Q: What does r2SCAN give for MgZn5S3Se3 (space group P3m1) (+2.4% biaxial strain in the (0001) plane, other dimensions held)?
A: The static k value is 9.2.

Task: estimate the PBEsol result for Be3MgCd2Se6 (space group C2).
Answer: E$_{form}$ -0.72 eV per atom

Q: What does evGW@r2SCAN give for InScGaAl2N5 (space group Cm)?
A: The theoretical electronic band gap is 3.62 eV.

Task: estimate the PBEsol result for KSeO2Br (space group P21/m).
Answer: average distance from the Br site to its first coordination shell 2.789 angstrom

Task: estimate the r2SCAN result for Ti2Mo3WC3 (space group P3m1).
Answer: density of states N(E) averaged over approximately E$_F$ ± 0.2 eV 0.469 states/eV per atom

Q: What does r2SCAN give for Cd5SeTe4 (space group R3m) (remark: without LO-TO splitting)?
A: The highest phonon wavenumber at q = 0 (without LO–TO splitting) is 183 cm⁻¹.

Q: What does r2SCAN give for Al$_2$O$_6$PbZr (space group P$\bar{3}$m1, No. 164)?
A: The theoretical min. direct gap is 1.496 eV.

Q: What does LDA give for As$_2$CdSn$_2$ (space group R$\bar{3}$m, No. 166)?
A: The lowest optical phonon frequency at Γ (imaginary shown as negative) is 63.83 cm⁻¹.

Task: estimate the PBEsol result for ordered MgPbS$_{1.5}$Se$_{0.5}$ (space group R3m, No. 160).
Answer: volume 28.5 Å^3/atom

Task: estimate the PBEsol result for ordered MgSe$_{0.25}$Te$_{0.75}$ (space group I$\bar{4}$2m, No. 121).
Answer: volume 31.4 Å^3/atom

Q: What does PET-MAD-S 1.6 (machine-learned potential) give for HRbSn (space group P2$_1$/m, No. 11)?
A: The bulk elastic modulus is 14 GPa.

Q: What does r2SCAN give for Ra$_3$Se$_4$Sr (space group Cmmm, No. 65) (remark: doubtful)?
A: The m$_h$* (harmonic average over directions) is 0.514 m_e.

Q: What does r2SCAN give for ReRh$_2$ (space group Cmcm, No. 63) (biaxially strained by -1% in the (010) plane)?
A: The maximum first-shell Re–neighbour separation r$_{max}$ is 2.733 angstrom and the strain along the (010) plane normal is 0.703 %.

Q: What does PET-OMAD-S (machine-learned potential) give for InLaSe$_2$ (space group Amm2, No. 38)?
A: The E$_{form}$ is -1.34 eV per atom.

Task: estimate the AK13 result for ordered Cd$_{0.8}$Zn$_{0.2}$S$_{0.8}$Se$_{0.2}$ (space group R3m, No. 160) (under biaxial strain of +3.6% in the (0001) plane, other dimensions fixed).
Answer: theoretical min. direct gap 2.417 eV

Q: What does PBEsol give for white tin (tin) (uniaxially strained by +1% along [100])?
A: The lowest optical phonon frequency at Γ (imaginary shown as negative) is 43.10 cm⁻¹.

Q: What does rVV10 give for As4Se3 (space group R-3m)?
A: The theoretical electronic band gap is 0.00 eV.

Q: What does PBEsol give for AlCuSSe (space group Cc, No. 9)?
A: The m$_h$* (harmonic average over directions) is 0.450 m_e, the isotropic shear modulus μ (Hill approximation) is 32.78 GPa, the VRH Young's modulus is 86.74 GPa, the highest zone-center phonon frequency of the computed cell is 424.0 cm⁻¹, the ν$_H$ is 0.323 and the longitudinal sound velocity v$_l$ (polycrystalline) is 5.417 km s⁻¹.

Q: What does WC give for Rh$_2$Ru$_4$TaTi (space group P4/mmm, No. 123)?
A: The theoretical electronic band gap is 0.00 eV.

Q: What does r2SCAN give for MgAg2Al2 (space group C2/m)?
A: The E$_{form}$ is -0.08 eV per atom.

Q: What does HISS+SOC give for Ag$_2$LaSe$_6$Sr$_2$Y (space group Cm, No. 8) (in the Sr$_2$YLuAg$_2$Se$_6$ lattice)?
A: The theoretical min. direct gap is 1.657 eV.

Q: What does MACE-MPA-0 (machine-learned potential) give for Al$_5$PdY (space group P4/mmm, No. 123)?
A: The lowest optical phonon frequency at Γ (imaginary shown as negative) is 126.3 cm⁻¹.

Task: estimate the r2SCAN result for HfWGe2Si2 (space group P4mm).
Answer: c-axis resistivity–mean free path product 29.27 10⁻¹⁶ Ω m²

Q: What does PBEsol give for α-titanium (space group P6$_3$/mmc, No. 194) (biaxially strained by +0.5% in the (10$\bar{1}$0) plane)?
A: The density of states N(E) averaged over approximately E$_F$ ± 0.2 eV is 1.137 states/eV per atom, the average v$_F$ is 2.686 10⁵ m/s, the Drude plasma energy ħω_p averaged over directions is 3.909 eV, the (ρλ)_avg over directions is 11.48 10⁻¹⁶ Ω m², the strain energy E$_s$ is 0.536 meV atom⁻¹ and the average of the two in-plane principal stresses (tension taken as positive) is 0.910 GPa.
In the lab, unstrained Ti (P63/mmc) shows a plasma energy of 2.52 eV (Drude fit by eye to infrared optical constants).

Q: What does HISS give for Ca3La3AsP2S3 (space group Cm)?
A: The bulk elastic modulus is 63 GPa.

Task: estimate the PET-OMat-S (machine-learned potential) result for CrRh$_3$ (space group Pm$\bar{3}$m, No. 221).
Answer: volume 13.6 Å^3/atom

Q: What does PBEsol give for MgCdZn5S7 (space group R3m)?
A: The lowest optical phonon frequency at Γ (imaginary shown as negative) is 28.20 cm⁻¹.

Q: What does r2SCAN give for LaRh₂NiB (space group P4/mmm)?
A: The theoretical electronic band gap is 0.00 eV.

Task: estimate the HSE06 result for Au$_2$MgSr (space group P4/mmm, No. 123).
Answer: density of states N(E) averaged over approximately E$_F$ ± 0.2 eV 0.384 states/eV per atom

Q: What does PBEsol give for spinel MgO$_4$V$_2$ (space group Fd$\bar{3}$m, No. 227) (uniaxially strained by +1.6% along [001]) (remark: not the ground state; without LO-TO splitting)?
A: The highest phonon wavenumber at q = 0 (without LO–TO splitting) is 670 cm⁻¹.

Task: estimate the HSE06+D3 result for ordered InI$_{0.5}$Cl$_{0.5}$Br$_2$ (space group P1, No. 1).
Answer: mass density 4.385 g/cc, average nearest-neighbor distance 2.662 angstrom, a 6.722 angstrom, cell length b 6.847 angstrom, unit-cell parameter c 7.024 angstrom and mean Cl–neighbor distance (2 nearest neighbors) 2.566 angstrom

Q: What does HSE06 give for AuSbSn$_2$ (space group R$\bar{3}$m, No. 166) (biaxially strained by +3% in the (0001) plane)?
A: The volume is 25.9 Å^3/atom.